compound, symmetry, case, measured, theory, remark, result
rhombohedral AlScY2O6, "R-3, #148", -, -, GW (G0W0@HSE06), -, calculated minimum direct band gap 6.844 eV; optical transition energy (median) 11.20 eV
orthorhombic TaTiVGe3, "Imm2, #44", at 15 GPa, -, vdW-DF-cx, -, electronic DOS in a window of about ±0.2 eV centered on the Fermi energy 0.742 states/eV per atom
zinc-blende MgTe, -, -, -, PBEsol, -, optical transition energy (median) 4.849 eV
trigonal CoLiCs2I6, "P-3m1, #164", -, -, PET-OMat-S (machine-learned potential), -, stiffness matrix element C44 0.97 GPa; Voigt-Reuss-Hill Poisson ratio ν_VRH 0.282
tetragonal MgBa2Se2F2, "P-4m2, #115", -, -, HSE12, -, calculated minimum direct band gap 3.954 eV
trigonal PtTiS2Se2, "P-3m1, #164", -1.5% biaxial strain in the (11-20) plane, -, r2SCAN+rVV10, -, cell volume per atom 20.4 Å³ per atom
tetragonal TaCs2OI5, "I4mm, #107", -, -, HSE06, -, calculated minimum direct band gap 2.084 eV; directionally averaged hole effective mass (harmonic mean) 0.898 mₑ
trigonal Zn2PbCaO2S2, "P3m1, #156", -, -, rev-vdW-DF2, without LO-TO splitting, ω_max(Γ) 565 1/cm
tetragonal Sn2Ge2SSe3, "I4/mmm, #139", at 1 GPa, -, r2SCAN, -, a-axis length 5.741 angstrom; lattice constant c 11.53 angstrom; theoretical density 5.696 g/cm^3; mean NN distance 2.846 angstrom; smallest first-neighbour distance of sulfur 2.805 angstrom; longest S–X distance (X = first-shell neighbor) 2.870 angstrom
Mo2WIn3O12, C2/m, on the lattice of Mo2WAl3O12, -, mTASK, -, electronic DOS in a window of about ±0.4 eV centered on the Fermi energy 0.174 states/eV per atom
hexagonal CrTiWC3, "P-6m2, #187", P-6m2 order with 0% unlike pairs, -, RPA@PBEsol, doubtful: it includes the strain energy of another functional's geometry, formation energy per atom -0.09 eV/atom
hexagonal AlIrLu, "P-62m, #189", -2.4% biaxial strain in the (0001) plane, -, r2SCAN+SOC, -, electronic DOS in a window of about ±0.2 eV centered on the Fermi energy 0.674 states/eV per atom; ΔE vs. the undeformed cell 4.310 meV atom⁻¹; average of the two in-plane principal stresses (tension taken as positive) -1.796 GPa
rhombohedral SnHg4S3Te2, "R3m, #160", -, -, r2SCAN+rVV10, -, electronic DOS in a window of about ±0.2 eV centered on the Fermi energy 0.306 states/eV per atom
rhombohedral FeLa2LiO6, "R-3, #148", -3% biaxial strain in the (11-20) plane, -, PBEsol+U, not the ground state, calculated band gap 1.22 eV
orthorhombic Cu2GeSe3, "Fdd2, #43", at 6 GPa, -, vdW-DF-cx, -, electronic DOS in a window of about ±0.4 eV centered on the Fermi energy 0.116 states/eV per atom
rhombohedral Co2Np, "R-3m, #166", -, Co2Np (Fd-3m): volume 14.56 Å³/atom (diffraction), LDA, -, cell volume per atom 12.6 Å³ per atom
tetragonal Rb2SeCl4Br2, "I4/mmm, #139", on the lattice of Rb2SCl4Br2, -, r2SCAN, -, calculated minimum direct band gap 2.565 eV
trigonal Zn3MgSe2Te2, "P3m1, #156", -, -, HSE06, -, calculated band gap 1.70 eV
tetragonal Fe3YPb2O8, "P4/mmm, #123", -, -, r2SCAN, -, electronic DOS in a window of about ±0.4 eV centered on the Fermi energy 0.194 states/eV per atom; electron spin polarization in an energy window around EF -51.18 %; largest on-site spin moment 4.071 Bohr magnetons
Zr2TaGe6, C222, -, -, PBEsol, -, cell volume per atom 16.9 Å³ per atom
CuInOTe, P4/nmm, -, -, r2SCAN+D4, -, electronic DOS in a window of about ±0.2 eV centered on the Fermi energy 0.333 states/eV per atom
RuCo4NiPt2, R-3m, -, -, PBEsol, -, formation energy per atom 0.19 eV/atom
Ba2Pt3CuSn4, P-4m2, at 1.5 GPa, -, HSEsol, -, electronic DOS in a window of about ±0.2 eV centered on the Fermi energy 0.408 states/eV per atom
rhombohedral CaAsO3, "R-3, #148", -, -, PBEsol+D3(BJ), -, me* 0.43 mₑ
rhombohedral GaRuCl6, "R-3, #148", -, -, PBEsol, -, lowest zone-center optical phonon frequency (negative if imaginary) 105.3 1/cm
hexagonal FeZr2Si3, "P6_3/mmc, #194", -, -, MACE-MPA-0 (machine-learned potential), -, stiffness matrix element C44 78.94 GPa; Voigt-Reuss-Hill Poisson ratio ν_VRH 0.281; longitudinal wave speed cL in a polycrystal 6.773 km s⁻¹; aggregate shear-wave velocity VS 3.741 km s⁻¹; Debye temperature from elastic constants 507.6 K
orthorhombic ZrLu3As4, "Cmmm, #65", -, -, PET-OMat-S (machine-learned potential), -, lowest zone-center optical phonon frequency (negative if imaginary) 71.56 1/cm
rhombohedral Ba4N2HCl, "R-3m, #166", -, -, HSE06, -, calculated minimum direct band gap 2.063 eV
Si4GeSn3, P3m1, -1.6% biaxial strain in the (0001) plane, -, r2SCAN, -, ΔE vs. the undeformed cell 6.841 meV atom⁻¹; average of the two in-plane principal stresses (tension taken as positive) -2.681 GPa
triclinic Rb4SiO4, "P-1, #2", -3% uniaxial strain along [100], -, MACE-MPA-0 (machine-learned potential), -, cell volume per atom 20.6 Å³ per atom
orthorhombic CoHfGe, "Pnma, #62", +3% biaxial strain in the (010) plane, -, PBEsol, -, cell volume per atom 15.1 Å³ per atom
CoCrS2Br2, -, "sheet, -2% uniaxial strain along a shortest lattice vector", -, PBEsol, -, largest on-site spin moment 2.803 Bohr magnetons; ΔE vs. the undeformed cell 3.373 meV atom⁻¹; uniaxial stress (tension positive) -2.067 N/m